First-principles data

* tetragonal Zn$_{2}$TeSe (P-4m2, No. 115): PBEsol+D3(BJ) cell volume per atom 24.9 Å³/atom
* rhombohedral MoVC (R3m, No. 160): SevenNet-l3i5 (machine-learned potential) cell volume per atom 11.9 Å³/atom
* B2 cobalt monoaluminide, at 3 GPa: PBEsol cell volume per atom 11.1 Å³/atom
* GeSi3 (P-4m2): PBEsol cell volume per atom 20.8 Å³/atom
* LiAg2Si (Fm-3m): LDA cell volume per atom 14.2 Å³/atom
* B11 AgTi: PBE cell volume per atom 17.5 Å³/atom; vs observed: AgTi (P4/mmm): volume = 17.17 Å³/atom (diffraction)
* Al2AsP (R-3m): PBEsol cell volume per atom 17.0 Å³/atom
* trigonal Cd$_{2}$BaP$_{2}$ (P-3m1, No. 164): PBEsol cell volume per atom 24.8 Å³/atom
* hexagonal WMoC$_{2}$ (P-6m2, No. 187): PBEsol cell volume per atom 10.2 Å³/atom
* B1 titanium(IV) carbide, at 9 GPa: AM05 cell volume per atom 9.6 Å³/atom; vs observed: TiC (Fm-3m) at ambient pressure: volume = 10.13 Å³/atom (diffraction)
* B2 RuAl (Pm-3m): r2SCAN cell volume per atom 13.3 Å³/atom; vs observed: volume = 13.39 Å³/atom (diffraction)
* cubic AlB$_{3}$N$_{4}$ (P-43m, No. 215): PBEsol cell volume per atom 7.0 Å³/atom
* fluorite-type nickel disilicide: PBE cell volume per atom 13.5 Å³/atom; vs observed: volume = 13.17 Å³/atom (diffraction)
* Ca3PbSe4 (Pm-3m): PBEsol cell volume per atom 26.2 Å³/atom
* B2 TiRu (Pm-3m): r2SCAN cell volume per atom 14.4 Å³/atom; vs observed: volume = 14.42 Å³/atom (diffraction)
* α-diplatinum silicide: SevenNet-l3i5 (machine-learned potential) (remark: doubtful: this method may have relaxed the cell to another structure than the given one) cell volume per atom 15.8 Å³/atom; vs observed: volume = 15.49 Å³/atom (diffraction)
* MgZnO2 (R-3m), +3% biaxial strain in the (0001) plane: PET-MAD-S 1.6 (machine-learned potential) cell volume per atom 9.9 Å³/atom
* hexagonal SnPdAu$_{2}$ (P-6m2, No. 187): PBE cell volume per atom 21.6 Å³/atom
* hexagonal Nb$_{2}$TiC (P6$_{3}$/mmc, No. 194): PET-OMat-S (machine-learned potential) cell volume per atom 15.4 Å³/atom
* chalcopyrite copper indium ditelluride, at 1.5 GPa: PET-OMAD-S (machine-learned potential) cell volume per atom 28.9 Å³/atom; vs observed: CuInTe2 (I-42d) at ambient pressure: volume = 29.33 Å³/atom (diffraction)
* rock-salt scandium monoselenide (Fm-3m, No. 225), -0.75% uniaxial strain along [110]: r2SCAN cell volume per atom 20.3 Å³/atom; vs observed: unstrained ScSe (Fm-3m): volume = 20.09 Å³/atom (diffraction)
* rock-salt sodium iodide: PET-OMAD-S (machine-learned potential) cell volume per atom 32.9 Å³/atom; vs observed: volume = 33.90 Å³/atom (diffraction)
* antifluorite dilithium sulfide: PBEsol cell volume per atom 15.1 Å³/atom; vs observed: volume = 15.62 Å³/atom (diffraction)
* WC-type niobium(III) nitride, -2% biaxial strain in the (11-20) plane: PET-OMAD-S (machine-learned potential) cell volume per atom 10.4 Å³/atom; vs observed: unstrained NbN (P-6m2): volume = 10.44 Å³/atom (diffraction)